[r2SCAN+rVV10] hafnium pentatelluride in Cmcm: Voigt–Reuss–Hill shear modulus = 12.12 GPa, VRH Young's modulus = 31.28 GPa, Poisson's ratio (Hill) = 0.290
[rev-vdW-DF2] ZnTeSe2 in C2/m, on the lattice of HgTeSe2: Voigt–Reuss–Hill shear modulus = 10.59 GPa, VRH Young's modulus = 24.40 GPa, Poisson's ratio (Hill) = 0.152
[EAM (force field)] metallic silver: Voigt–Reuss–Hill shear modulus = 29.86 GPa, VRH Young's modulus = 81.77 GPa, c11 = 124.8 GPa, c12 = 93.82 GPa, c44 = 46.27 GPa, Poisson's ratio (Hill) = 0.369 [observed: shear modulus 30 GPa (polycrystal, annealed, commercial purity), Young's modulus 81 GPa (fcc, 293 K), C11 124 GPa (A1, single crystal, 298 K, adiabatic), C12 91.5 GPa (single crystal, 293 K, ultrasonic), C44 46.1 GPa (fcc, 298 K), Poisson's ratio 0.367 (293 K, isotropic aggregate)]
[rev-vdW-DF2] GeSb4Se7 in P-3m1: Voigt–Reuss–Hill shear modulus = 26.54 GPa, VRH Young's modulus = 65.44 GPa, c11 = 93.12 GPa, c12 = 24.11 GPa, c13 = 25.20 GPa, c33 = 48.67 GPa
[PET-OMAD-S (machine-learned potential)] AgPt in Pmmn: Voigt–Reuss–Hill shear modulus = 33.63 GPa, VRH Young's modulus = 94.92 GPa, Poisson's ratio (Hill) = 0.411, polycrystalline longitudinal sound velocity = 3.740 km/s, transverse wave speed cT in a polycrystalline solid = 1.452 km/s, elastic Debye temperature θD = 195.4 K
[BEEF-vdW] Al2S4Te in C2/m, using the In2TeS4 cell parameters: Voigt–Reuss–Hill shear modulus = 7.28 GPa, VRH Young's modulus = 16.04 GPa, Poisson's ratio (Hill) = 0.101
[MACE-MPA-0 (machine-learned potential)] Li3Ge in Fm-3m: Voigt–Reuss–Hill shear modulus = 20.57 GPa, VRH Young's modulus = 49.67 GPa, c11 = 36.93 GPa, c12 = 23.99 GPa, c44 = 42.31 GPa, Poisson's ratio (Hill) = 0.207
[SevenNet-0 (machine-learned potential)] Al2BaHfO6 in P4/mmm: Voigt–Reuss–Hill shear modulus = 93.46 GPa, VRH Young's modulus = 243.4 GPa, c11 = 304.0 GPa, c12 = 188.2 GPa, c13 = 130.5 GPa, c33 = 340.2 GPa
[PET-OMat-S (machine-learned potential)] FeSeTe in P2/m: Voigt–Reuss–Hill shear modulus = 69.51 GPa, VRH Young's modulus = 171.5 GPa, Poisson's ratio (Hill) = 0.234, polycrystalline longitudinal sound velocity = 5.118 km/s, transverse wave speed cT in a polycrystalline solid = 3.017 km/s, elastic Debye temperature θD = 372.9 K
[MACE-MPA-0 (machine-learned potential)] CsHg in Pm-3m: Voigt–Reuss–Hill shear modulus = 2.42 GPa, VRH Young's modulus = 6.21 GPa, energy difference ΔE with respect to the P-1 phase = 40.63 meV atom⁻¹, Poisson's ratio (Hill) = 0.285, polycrystalline longitudinal sound velocity = 1.212 km/s, transverse wave speed cT in a polycrystalline solid = 0.665 km/s
[PET-MAD-S 1.6 (machine-learned potential)] La6Bi3PTe2 in C2/m: Voigt–Reuss–Hill shear modulus = 29.12 GPa, VRH Young's modulus = 72.34 GPa, Poisson's ratio (Hill) = 0.242, polycrystalline longitudinal sound velocity = 3.492 km/s, transverse wave speed cT in a polycrystalline solid = 2.037 km/s, elastic Debye temperature θD = 206.7 K
[PBEsol] CuGaO6Si2 in R3: Voigt–Reuss–Hill shear modulus = 54.17 GPa, VRH Young's modulus = 149.5 GPa, c11 = 429.5 GPa, c12 = 160.1 GPa, c13 = 108.9 GPa
[PET-MAD-S 1.6 (machine-learned potential)] Al4As10Ga2InSc3 in C2: Voigt–Reuss–Hill shear modulus = 17.26 GPa, VRH Young's modulus = 47.47 GPa, Poisson's ratio (Hill) = 0.375, polycrystalline longitudinal sound velocity = 4.571 km/s, transverse wave speed cT in a polycrystalline solid = 2.043 km/s, elastic Debye temperature θD = 234.6 K
[PET-OMat-S (machine-learned potential)] ZrAgSb in Pnma: Voigt–Reuss–Hill shear modulus = 27.22 GPa, VRH Young's modulus = 74.42 GPa, Poisson's ratio (Hill) = 0.367, polycrystalline longitudinal sound velocity = 3.972 km/s, transverse wave speed cT in a polycrystalline solid = 1.820 km/s, elastic Debye temperature θD = 219.2 K
[PET-OMat-S (machine-learned potential)] Ce2CuGa3Pd4 in P-4m2: Voigt–Reuss–Hill shear modulus = 19.51 GPa, VRH Young's modulus = 54.70 GPa, c11 = 99.92 GPa, c12 = 85.32 GPa, c13 = 87.72 GPa, c33 = 123.7 GPa
[PET-OMat-S (machine-learned potential)] Fe2NiPb in P4/mmm: Voigt–Reuss–Hill shear modulus = 41.81 GPa, VRH Young's modulus = 111.1 GPa, c11 = 146.2 GPa, c12 = 123.2 GPa, c13 = 72.14 GPa, c33 = 153.9 GPa
[PET-MAD-S 1.6 (machine-learned potential)] aluminium: Voigt–Reuss–Hill shear modulus = 31.26 GPa, VRH Young's modulus = 83.36 GPa, energy difference ΔE with respect to the Pm-3n phase = -109.2 meV atom⁻¹, Poisson's ratio (Hill) = 0.334, polycrystalline longitudinal sound velocity = 6.669 km/s, transverse wave speed cT in a polycrystalline solid = 3.334 km/s [observed: shear modulus 26.5 GPa (fcc, polycrystal), Young's modulus 70 GPa (fcc), Poisson's ratio 0.345 (293 K, isotropic aggregate), longitudinal speed of sound 6.38 km/s, transverse speed of sound 3.12 km/s (by resonant ultrasound spectroscopy, on an annealed polycrystal)]
[PET-OMat-S (machine-learned potential)] C3PTa4 in R-3m: Voigt–Reuss–Hill shear modulus = 123.5 GPa, VRH Young's modulus = 319.1 GPa, c11 = 427.7 GPa, c12 = 135.6 GPa, c13 = 188.9 GPa, c33 = 421.7 GPa
[MACE-MPA-0+D3(BJ) (machine-learned potential)] CCl2Er2 in P-3m1: Voigt–Reuss–Hill shear modulus = 23.85 GPa, VRH Young's modulus = 58.49 GPa, c11 = 130.3 GPa, c12 = 25.40 GPa, c13 = 4.67 GPa, c33 = 42.98 GPa
[PET-OMAD-S (machine-learned potential)] BCaRu2Si2 in P4/mmm: Voigt–Reuss–Hill shear modulus = 101.0 GPa, VRH Young's modulus = 247.8 GPa, c11 = 378.0 GPa, c12 = 85.73 GPa, c13 = 50.29 GPa, c33 = 262.5 GPa
[PET-OMat-S+D3(BJ) (machine-learned potential)] GaIn2Se2Te in Cm: Voigt–Reuss–Hill shear modulus = 14.71 GPa, VRH Young's modulus = 37.36 GPa, Poisson's ratio (Hill) = 0.270
[MACE-MPA-0 (machine-learned potential)] PtSnZn in F-43m: Voigt–Reuss–Hill shear modulus = 16.59 GPa, VRH Young's modulus = 46.73 GPa, c11 = 98.99 GPa, c12 = 78.56 GPa, c44 = 22.95 GPa, Poisson's ratio (Hill) = 0.409
[PET-OMAD-S (machine-learned potential)] Ag4Ba2InSn3 in P-4m2: Voigt–Reuss–Hill shear modulus = 17.43 GPa, VRH Young's modulus = 47.25 GPa, c11 = 85.80 GPa, c12 = 25.86 GPa, c13 = 48.68 GPa, c33 = 76.08 GPa
[PBEsol] gallium(III) antimonide: Voigt–Reuss–Hill shear modulus = 30.79 GPa, VRH Young's modulus = 77.32 GPa, c11 = 81.92 GPa, c12 = 38.19 GPa, c44 = 38.72 GPa, Poisson's ratio (Hill) = 0.256 [observed: shear modulus 34.2 GPa (isotropic average of measured elastic constants), Young's modulus 76 GPa (sphalerite), C11 89.7 GPa (302 K, ultrasonic pulse-echo), C12 40.23 GPa (single crystal, 300 K), C44 43.2 GPa (ZnS type, single crystal, adiabatic), Poisson's ratio 0.248 (isotropic average of measured elastic constants)]